{"formula": "tetragonal PbTiO3", "sg": "P4mm", "xc": "PBEsol", "lattice constant a [Å]": 3.859, "lattice constant c [Å]": 4.269, "measured": "a = 3.898, c = 4.151 Å (macedonite)"}
{"formula": "Bi2O2Se", "sg": "I4/mmm", "case": "on the r2SCAN structure", "xc": "r2SCAN with independent particles and r2SCAN's gap", "remark": "at long wavelengths", "refractive index": 3.30, "birefringence": 0.362}
{"formula": "CsCl-type TmAu", "xc": "BEEF-vdW", "formation energy [eV/atom]": -0.85}
{"formula": "monoclinic LiBO2", "xc": "vdW-DF-cx", "formation energy [eV/atom]": -2.43, "measured": "formation enthalpy -1032.2 kJ/mol (298.15 K)"}
{"formula": "hP12-WB2", "sg": "P63/mmc", "xc": "r2SCANh", "lattice constant a [Å]": 3.010, "lattice constant c [Å]": 13.886, "measured": "a = 2.983, c = 13.879 Å (diffraction)"}
{"formula": "Sr3Cr2O8", "sg": "R-3m", "xc": "PBEsol", "magnetic moment [μB/atom]": 0.15, "measured": "Sr3Cr2O8 (monoclinic, orbitally ordered, C2/c): saturation moment per atom 0.1515 μB (single crystal, in a saturating field, 1.5 K, pulsed high-field magnetisation)"}
{"formula": "intermetallic Sc5Pb3", "sg": "P6_3/mcm", "xc": "r2SCAN+rVV10", "magnetic moment [μB/atom]": 0.00}
{"formula": "cobalt bromide (CoBr2)", "sg": "P-3m1", "xc": "vdW-DF3-opt2", "remark": "in its own antiferromagnetic order", "magnetic moment [μB/atom]": 0.00}
{"formula": "barium lanthanum zinc oxide (BaLa2ZnO5)", "sg": "I4/mcm", "xc": "r2SCAN", "static dielectric constant": 31.0, "measured": "static permittivity 20.3 (ceramic, microwave frequency)"}
{"formula": "alpha-K2Hg3Sn2S8", "xc": "PBE", "volume [Å³/atom]": 30.0, "measured": "volume 27.20 Å³/atom (293 K, diffraction)"}
{"formula": "tantalum aluminum carbide (Ta4AlC3)", "sg": "P6_3/mmc", "xc": "rev-vdW-DF2", "elastic constant C33 [GPa]": 421, "elastic constant C44 [GPa]": 144, "elastic constant C66 [GPa]": 163}
{"formula": "fluorite CdF2", "xc": "AM05", "longitudinal speed of sound [km/s]": 4.72, "transverse speed of sound [km/s]": 2.15, "Debye temperature [K]": 297, "measured": "longitudinal speed of sound 4.838 km/s (fluorite, 295 K, Hill average of single-crystal constants, ultrasonic pulse), transverse speed of sound 2.26 km/s (fluorite, 295 K, Hill average of single-crystal constants, ultrasonic pulse), Debye temperature 317 K (CaF2 type, 298 K, diffraction, X-ray Debye-Waller factors)"}
{"formula": "scandium chloride (ScCl3)", "sg": "R-3", "xc": "vdW-DF3-opt2", "formation energy [eV/atom]": -2.35, "measured": "formation enthalpy -922 kJ/mol, or -2.39 eV/atom (298 K)"}
{"formula": "B2 GdRh", "xc": "B3LYP", "magnetic moment [μB/atom]": 3.44, "measured": "GdRh (phase not stated): saturation moment per atom 3.3 μB (4.2 K)"}
{"formula": "C15 LuRh2", "sg": "Fd-3m", "xc": "SCAN", "magnetic moment [μB/atom]": 0.00}
{"formula": "Eu3Sb4S9", "sg": "Pnma", "xc": "HSE06+D3", "calculated least direct gap [eV]": 0.72}
{"formula": "α-SnS", "sg": "Pnma", "xc": "PBE", "formation energy [eV/atom]": -0.45, "measured": "formation enthalpy -100 kJ/mol (298 K)"}
{"formula": "orthorhombic PdSe2", "sg": "Pbca", "xc": "revTPSS", "lattice constant a [Å]": 5.768, "lattice constant b [Å]": 5.898, "lattice constant c [Å]": 7.654, "measured": "a = 5.72, b = 5.8, c = 7.67 Å (diffraction, on the paper's own axes)"}
{"formula": "ottemannite Sn2S3", "xc": "PBE", "formation energy [eV/atom]": -0.41, "measured": "formation enthalpy -254 kJ/mol (at 298 K, by Knudsen effusion)"}
{"formula": "potassium gold tin sulfide (K2Au2SnS4)", "sg": "P-1", "xc": "HSE06", "remark": "it relaxed far from the starting structure", "calculated least direct gap [eV]": 3.38}
{"formula": "anglesite (PbSO4)", "case": "on the r2SCAN structure", "xc": "RPA", "cohesive energy [eV per atom]": 4.16, "measured": "cohesive energy 2390.4 kJ/mol, or 4.1291 eV per atom (298.15 K, atomisation enthalpy at 298 K)"}
{"formula": "yellow-phase CsPbI3", "xc": "HSE06", "calculated least direct gap [eV]": 3.28}
{"formula": "barium bismuth indium sulfide (Ba2BiInS5)", "sg": "Cmc2_1", "xc": "r2SCAN+rVV10", "cohesive energy [eV per atom]": 4.30}
{"formula": "η-TiNi3", "sg": "P63/mmc", "xc": "r2SCAN", "cohesive energy [eV per atom]": 5.13}